Calculated properties

At the r²SCAN level, NiBaGe2 (R-3m) shows a ΔE_f of -0.52 eV atom⁻¹.
At the HSE level, Ga5RhU (P4/mmm) (ε_[100] = +0.8%, uniaxial) shows a calculated E_g of 0.00 eV.
According to rVV10, C10H14O4Pt (P-1) ((001) in-plane biaxial strain of -0.5%) (remark: doubtful) has a conduction-band effective mass of 2.68 m0.
At the MACE-MPA-0 (machine-learned potential) level, CuCoIrTi (Pmmm) shows a bulk modulus B of 219 GPa.
At the PBEsol+D3 level, Al6Te2Se3S (P3m1) (+2% biaxial strain in the (0001) plane, other dimensions held) shows a conduction-band effective mass of 0.45 m0.
At the PBEsol+DMFT level, CuAgRh4 (Amm2) shows a calculated E_g of 0.00 eV.
According to DFT-LDA, Co2Ni3Si10 (Immm) (-1.2% biaxial strain in the (001) plane) has a mean density of states in a window of roughly ±0.4 eV centred on E_F of 0.172 states/eV per atom.
At the HSE level, Fr2CuCl5 (P4/mmm) (+1.5% biaxial strain in the (001) plane) (remark: doubtful: the k-mesh, or the interpolation on it, may be too coarse) shows a net spin moment of 0.06 Bohr magnetons per atom.
According to GGA-PBEsol, AlGaSc2N4 (P4mm) has a bulk modulus B of 218 GPa.
At the rev-vdW-DF2 level, V2TaS4Se2 (P3m1) shows an average volume per atom of 19.2 Å³/atom.
According to PBEsol+DMFT, Co2Pt2Ni3 (R-3m) (-2.4% uniaxial strain along [1-100]) has a largest persistent d-electron local moment in the paramagnet of 1.410 μ_B, a max. instantaneous d moment of 1.835 μ_B and a m*/m_band of 3.099.
According to r²SCAN, Sb6TeSe3 (Pm) (+3.6% biaxial strain in the (100) plane) has a longest center-to-vertex distance in the Se coordination polyhedron of 4.019 Å and an ε_⊥ (normal to the (100) plane) of -1.747 %.
According to r²SCAN, CuZn3Au12 (Im-3m) (remark: doubtful: the k-mesh, or the interpolation on it, may be too coarse) has a mean density of states in a window of roughly ±0.4 eV centred on E_F of 0.312 states/eV per atom.
According to HSE, AGS (R-3m) has a calculated E_g of 1.85 eV. Experiment gives AgGaS2 (I-42d) a band gap of 2.7 eV (77 K, photoluminescence excitation).
According to GGA-PBEsol, InPt4La2Si3 (P-4m2) has a ΔE_f of -1.04 eV atom⁻¹.
According to optB86b-vdW, TiSi3O8 (P2/m) has a hole effective mass (harmonic mean over directions) of 1.595 m0.
According to GGA-PBEsol, Al3Ru2Nb (P4/mmm) (under +1.12% shear between [001] and [100]) has a mean density of states in a window of roughly ±0.2 eV centred on E_F of 0.742 states/eV per atom, a strain energy per atom of 0.689 meV per atom and a shear component of the stress tensor of 1.397 GPa.
According to PET-OMat-S (machine-learned potential), Pd6Si (P4/mmm) has a ΔE_f of -0.35 eV atom⁻¹.
According to r²SCAN+D3(BJ), C5H5Cl3Hf (P21/m) (at 1.5 gigapascals) (remark: doubtful) has a hole effective mass (harmonic mean over directions) of 2.772 m0.
At the HSE06+D3 level, Pb2CdMgO4 (Pmm2) (in the unit cell of MgCdSn2O4) shows an E_onset (α = 10 μm⁻¹) of 2.301 eV, a reflectivity R(λ = 589 nm) of 23.10 %, an index of refraction n for 589 nm light of 2.842, an extinction coefficient k at 589 nm of 0.150, an index of refraction n for 193 nm light of 1.831 and an extinction coefficient k at 193 nm of 1.115.
At the GGA-PBEsol level, SrW2O6 (P-31m) (on the lattice of CaW2O6) shows a reflectivity R(λ = 589 nm) of 8.248 %, an index of refraction n for 589 nm light of 1.806, an extinction coefficient k at 589 nm of 0.010, an index of refraction n for 193 nm light of 1.748 and an extinction coefficient k at 193 nm of 0.759.
At the DFT-LDA level, Ga2Co3Mn (P-3m1) shows a net spin moment of 0.72 Bohr magnetons per atom.
According to BEEF-vdW, C10H16N2S2 (P-1) (at 1 gigapascals) has an average volume per atom of 9.7 Å³/atom.
According to SevenNet-0 (machine-learned potential), Nb3Hf3Ge2Si (P-62m) has a min. optical phonon freq. at Γ (imag. as negative) of 55.48 1/cm.